According to r2SCAN+SOC, Mg substituting for Sc (site 2 of 2) in Sc4ZrPd5 (P4/mmm) (12.5% Mg) has a density of states within about 0.4 eV of the Fermi level of 0.703 states/eV per atom. At the optB86b-vdW level, Ca2Rh(111) surface (Fm-3m) (7.9 Å film) (remark: doubtful: it includes the strain energy of another functional's geometry) shows a surface energy of 0.69 J/m². At the MS2 level, Ca_Ba in Ba2Mg17 (R-3m) (1 in 4) (remark: doubtful: it includes the strain energy of another functional's geometry) shows a substitution energy of 0.56 eV. According to HSE, Zr2CrTi2Mn (Cmcm) (remark: doubtful: it relaxed to a cell whose proportions differ from the given one's by over 8%) has a formation energy of 0.44 eV per atom. According to HSE, cubic dimagnesium germanide has a theoretical widest gap near the Fermi level of 0.516 eV and a theoretical gap between filled and empty levels of 0.516 eV. Experiment gives it a band gap of 0.55 eV (cubic). According to PET-MAD-S 1.6 (machine-learned potential), a neutral Pt vacancy (site 1 of 4) in Pt4SSe5Te2 (P1) (24-atom cell, from the pure elements) (remark: doubtful: it includes the strain energy of another functional's geometry) has a formation energy of 2.83 eV. According to r²SCAN, Vac_S^× (site 2 of 2) in titanium disulphide (TiS2) (I4/m) (36-atom cell) (remark: doubtful: the moment doesn't fit the electron count, so bands are partly filled on this k-mesh) has a net spin moment of the cell of 1.333 μB and a largest spin moment on one atom of 0.402 μB. At the GGA-PBEsol level, Li2BeSn (F-43m) shows a density of states within about 0.4 eV of the Fermi level of 0.055 states/eV per atom. At the rev-vdW-DF2 level, Sb3AsSe8 (Cm) shows a theoretical band gap of 0.32 eV. At the PET-OMat-S (machine-learned potential) level, Ag_Cu (site 1 of 4) in Mg3YCu8 (Cm) (1 in 24) shows a substitution energy of 0.22 eV. According to r²SCAN, the (110) surface of Cs2RbFeF6 (Fm-3m) (13.0 Å film) has an ionization energy of 5.76 eV. At the HSE level, Vac_Ni^× (10-fold site) in Ni3Si4 (P-1) (35-atom cell) shows a density of states within about 0.4 eV of the Fermi level of 0.258 states/eV per atom. At the HSE level, RhNbO4 (P2/c) shows a volume of 10.9 Å³ per atom. At the GGA-PBEsol level, Mg2IrZn2(001) surface (C2/c) (9.9 Å film) shows a surface energy of 1.30 J/m². At the r2SCANh level, PtPbBi6I12 (R-3) shows a theoretical widest gap near the Fermi level of 1.893 eV and a theoretical gap between filled and empty levels of 1.893 eV. At the r²SCAN level, Ir_Zn in trirutile zinc tantalate (1 in 4) (remark: doubtful) shows a substitution energy of 4.12 eV. According to GGA-PBEsol, Co_Si in chalcopyrite magnesium silicon arsenide (1 in 10) has a theoretical gap between filled and empty levels of 0.000 eV. According to TPSS, Mo2C (Pbcn) has a density of states within about 0.4 eV of the Fermi level of 0.569 states/eV per atom. At the MACE-MPA-0 (machine-learned potential) level, MoVS4 (Cm) (remark: doubtful: it includes the strain energy of another functional's geometry) shows a formation energy of -0.83 eV per atom. At the HSE level, Na_Ca (11-fold site) in Ca3SiO (Imma) (1 in 18) shows a theoretical widest gap near the Fermi level of 0.467 eV and a theoretical gap between filled and empty levels of 0.000 eV. Experiment gives undoped Ca3SiO (Imma) a band gap of 0.87 eV (powder, diffuse reflectance). At the r²SCAN level, Ag2CdSiSeTe3 (P1) shows a hole mass (harmonic mean over directions) of 0.316 m_e. According to vdW-DF-cx, PdNi2B (Cmcm) has a density of states within about 0.4 eV of the Fermi level of 0.732 states/eV per atom. According to GGA-PBEsol, a (100) film of CrCo5 (about 7 Å thick ({110} on the underlying cubic axes)) (remark: doubtful) has a work function of 4.73 eV. At the DFT-LDA level, the (010) surface of Co2Hf3Ge4 (C2/m) (4.0 Å film) shows a theoretical band gap of 0.00 eV.